Calculated properties

When the potassium sodium sulfide KNaS (space group #194) is calculated with LMBJ, the theoretical lowest direct band-gap energy E_dir is 4.761 eV.
When beta-AgAlO2 (uniaxial strain ∥ [001]: +4.5%, transverse dimensions constant) is calculated with SCAN0, the theoretical lowest direct band-gap energy E_dir is 3.501 eV.
When BaCaAgBi intermetallic (space group #216) is calculated with GW (G0W0 from HSE06), the theoretical lowest direct band-gap energy E_dir is 0.680 eV.
We ran DFT (PBEsol) on chalcopyrite AgAlSe2 (+2% uniaxial strain parallel to [100]) and found that its theoretical lowest direct band-gap energy E_dir is 1.063 eV. Measurements on unstrained AgAlSe2 (I-42d) find a band gap of 2.55 eV.